When the (110) surface of MnPtAs (space group F-43m) (4.2 Å film) is calculated with GGA-PBE, the density of states N(E) averaged over approximately E_F ± 0.2 eV is 0.692 states/eV per atom, the DOS spin polarization near E_F is 34.93 % and the highest spin magnetic moment among all atomic sites is 3.941 μB.
We ran HSE on a zinc telluride(110) slab (10.9-Å-thick slab) and found that its ionisation energy is 5.72 eV. Experimentally, the (110) surface of ZnTe (F-43m) has an ionisation energy of 5.76 eV ((110) face).